Simulation summary

Q: What does HSE06@PBE give for a 2D sheet of ordered In0.5Ga0.5S (fixed InGaSe2 cell)?
A: The calculated band gap is 2.00 eV.

Q: What does DFT (PBEsol) give for ordered NiGe0.5Si0.5 (Pmm2) (ε_[100] = -1.5%, uniaxial)?
A: The calculated band gap is 0.00 eV.

Task: estimate the GW (G0W0 from PBE) result for PbSi2C3 (I-4m2).
Answer: calculated band gap 1.52 eV

Q: What does DFT-LDA give for Ba2SnTiO6 (P4mm)?
A: The calculated band gap is 2.07 eV.

Task: estimate the B3LYP+D3(BJ) result for InGa3Al2N6 (Cm).
Answer: calculated band gap 3.32 eV

Q: What does DFT (PBE) give for Cs2TlNiF6 (Fm-3m) (remark: doubtful)?
A: The calculated band gap is 0.00 eV.

Q: What does HSE06 hybrid DFT give for Sc2Ge2Te5 (P-3m1)?
A: The calculated band gap is 1.03 eV.

Task: estimate the r2SCAN+D3(BJ) result for α-BiI (C2/m).
Answer: calculated band gap 0.91 eV
Experimentally, BiI (C2/m) has a band gap of 0.17 eV (roughly, a direct gap, at 80 K, by angle-resolved photoemission, on a single crystal).